First-principles data

DFT (PBEsol) gives the lanthanum gallium aluminum arsenide La₂GaAl₂As in #44 ((001) biaxial strain, ε = +2.4%) a mean density of states in a window of roughly ±0.2 eV centred on EF of 0.254 states/eV per atom, an E_strain of 9.495 meV atom⁻¹ and an average in-plane normal stress (+ tensile, − compressive) of 2.681 GPa.

DFT (r2SCAN) predicts that InH2Cl in P6/mmm has a mean density of states in a window of roughly ±0.2 eV centred on EF of 0.143 states/eV per atom.

revPBE predicts that CoCuAl4 in P4/mmm has a mean density of states in a window of roughly ±0.2 eV centred on EF of 0.500 states/eV per atom.

DFT-LDA predicts that iron monoaluminide (FeAl) in #221 has a mean density of states in a window of roughly ±0.2 eV centred on EF of 1.013 states/eV per atom, a mean magnitude of the group velocity on the Fermi surface of 3.342 10⁵ m/s, a spin polarisation near the Fermi level of -73.09 % and a highest spin moment of any atom of 0.750 Bohr magnetons. In experiments on it, the ordered moment is 0 μB (for Fe).

DFT (PBEsol) gives tin selenide (SnSe) in #131 (constrained to the PtSe lattice) (remark: doubtful) a mean density of states in a window of roughly ±0.2 eV centred on EF of 0.474 states/eV per atom.

DFT (PBEsol) predicts that In1 P1 S6 Sr2 in #25 has a mean density of states in a window of roughly ±0.2 eV centred on EF of 0.024 states/eV per atom.

DFT (PBEsol) gives the Ag-Al compound Ag₂Al₃ in #164 a mean density of states in a window of roughly ±0.2 eV centred on EF of 0.344 states/eV per atom.

DFT (PBE) gives the Co-Pt-Pd compound Co₂PtPd in #47 a mean density of states in a window of roughly ±0.2 eV centred on EF of 1.115 states/eV per atom, a mean magnitude of the group velocity on the Fermi surface of 3.210 10⁵ m/s, a spin polarisation near the Fermi level of -67.74 % and a highest spin moment of any atom of 1.864 Bohr magnetons.

DFT (PBEsol) predicts that SnIn2Se4 in I-4m2 has a mean density of states in a window of roughly ±0.2 eV centred on EF of 0.255 states/eV per atom.

WC predicts that the tungsten platinum silicide W₃Pt₂Si₄ in #12 has a mean density of states in a window of roughly ±0.2 eV centred on EF of 0.501 states/eV per atom.

AM05 predicts that the Cd-Cu compound CdCu₂ in #139 (constrained to the ScCu₂ lattice) has a mean density of states in a window of roughly ±0.2 eV centred on EF of 0.305 states/eV per atom and a mean magnitude of the group velocity on the Fermi surface of 12.08 10⁵ m/s.

DFT (PBEsol) predicts that VNb3N4 in R-3m (at 5 GPa) has a mean density of states in a window of roughly ±0.2 eV centred on EF of 0.570 states/eV per atom.

DFT (PBE) gives MoAs in I41md (on the lattice of NbAs) a mean density of states in a window of roughly ±0.2 eV centred on EF of 0.748 states/eV per atom and a mean magnitude of the group velocity on the Fermi surface of 3.348 10⁵ m/s.

DFT (PBEsol) predicts that SnPbGe2 in Pmn21 (-1% biaxial strain in the (001) plane) has a mean density of states in a window of roughly ±0.2 eV centred on EF of 0.118 states/eV per atom, an E_strain of 1.200 meV atom⁻¹ and an average in-plane normal stress (+ tensile, − compressive) of -0.683 GPa.

DFT (PBEsol) predicts that cobalt monosilicide (CoSi) in #194 (from an initial WZ structure) has a mean density of states in a window of roughly ±0.2 eV centred on EF of 0.845 states/eV per atom and an energy per atom referenced to the P213 structure of 786.5 meV atom⁻¹.

vdW-DF-C09 gives PdAuSn8 in C222 (+0.8% uniaxial strain along [010]) (remark: doubtful) a mean density of states in a window of roughly ±0.2 eV centred on EF of 0.421 states/eV per atom.